{"compound": "CoV", "space_group": "Pm-3m", "method": "DFT-HSE06", "formation energy [eV per atom]": -0.30}
{"compound": "CdNaP", "space_group": "P6_3/mmc", "method": "DFT-PBEsol", "hole effective mass (harmonic mean over directions) [m0]": 0.073, "modulus of rigidity (Hill average) [GPa]": 19.92, "VRH-averaged elastic modulus E [GPa]": 50.45, "elastic modulus C11 [GPa]": 116.2, "elastic modulus C12 [GPa]": 61.69}
{"compound": "MoW3C2Si2", "space_group": "P3m1", "method": "WC", "electronic DOS in a window of about ±0.2 eV centered on the Fermi energy [states/eV per atom]": 0.533}
{"compound": "Li2SrPbAs2", "space_group": "P-3m1", "method": "DFT-r2SCAN", "calculated smallest valence-to-conduction band gap at the same k-point [eV]": 0.886}
{"compound": "PdBaO3", "space_group": "P6_3mc", "system": "under uniaxial strain of +1.2% in the [11-20] direction", "method": "DFT-r2SCAN", "cell volume per atom [Å^3/atom]": 15.2}
{"compound": "InCl", "space_group": "Cmcm", "observed": "InCl (P213): volume = 29.56 Å³/atom (diffraction)", "method": "SevenNet-l3i5 (machine-learned potential)", "cell volume per atom [Å^3/atom]": 30.9}
{"compound": "SnHgLi2SeTe3", "space_group": "Cm", "system": "under uniaxial strain of +1.6% in the [010] direction", "method": "DFT-r2SCAN", "lowest ω_opt(Γ) (< 0 if imaginary) [cm⁻¹]": 32.16}
{"compound": "Sn3Pb2Si3", "space_group": "P3m1", "method": "PBEsol+D3(BJ)", "cell volume per atom [Å^3/atom]": 29.6}